Formula & Space group & Case & Functional & Remark & Electron affinity [eV] & lab value \\
\hline
Cu$_2$GeSe$_3$ & Cc & (010) face, 17.6 Å thick film & SCAN & - & 4.84 & - \\
antiferrodistortive SrTiO$_3$ & - & (100) face, 5.4 Å thick film & DFT (LDA) & - & 2.59 & SrTiO3 (Pm-3m): electron affinity 3.9 eV \\
GaAl$_4$P$_5$ (gallium aluminum phosphide) & R3m & (11$\bar{2}$0) face, 3.9 Å thick film & DFT (PBE) & - & 3.75 & - \\
ScBiSSeTe & - & neutral selenium monovacancy (V$_{Se}$) (next to 2 Bi and 1 Sc) in a sheet, supercell size: 20 atoms & DFT (LDA) & doubtful & 5.14 & - \\
diamond cubic Si & Fd$\bar{3}$m & (001) face, hydrogen-terminated film, 8.2 Å thick & WC & - & 3.76 & - \\
GaSb-I & - & (110) face, 8.6 Å thick film & DFT (PBEsol) & - & 4.04 & electron affinity 4.06 eV (single crystal, (110) face, photoelectric threshold minus gap) \\
HgTe & F-43m & (110) surface, 9.2 Å film & DFT (PBEsol) & - & 4.25 & HgTe (F-43m): electron affinity 5.5 eV \\
CSi$_3$ & P3m1 & (11$\bar{2}$0) face, 3.4 Å thick film & PBE+D3(BJ) & - & 4.44 & - \\
TiSiO$_4$ & Cmmm & (100) face, 6.3 Å thick film & WC & - & 4.72 & - \\
CuPt-ordered Ga$_2$PAs & - & (11$\bar{2}$0) face, 5.9 Å thick film & DFT (PBE) & - & 4.77 & - \\
W$_3$S$_5$Se & - & neutral tungsten monovacancy (V$_{W}$) (next to 5 S and 1 Se) in a sheet, supercell size: 27 atoms & hybrid DFT (HSE06) & doubtful & 5.11 & - \\
alpha-SnSe & - & two-dimensional (2D) nanosheet, 2 layers thick & RPBE+SOC & - & 3.39 & SnSe (orthorhombic (GeS-type, Pnma)): electron affinity 4.03 eV ((100) face, photoemission plus optical absorption) \\
Ge$_4$H & - & two-dimensional (2D) nanosheet, Br substitution at the outermost H sites & hybrid DFT (HSE06) & - & 5.21 & - \\
In$_2$GaAs$_3$ (indium gallium arsenide) & Imm2 & (100) face, 6.4 Å thick film & DFT (PBE) & - & 4.43 & - \\
AgGaSeTe & Cc & (010) surface, 8.6 Å film & HSE06@PBE & - & 3.80 & - \\
Ga3As2Sb & P3m1 & (11-20) surface, 6.2 Å film & DFT (PBEsol) & - & 4.78 & - \\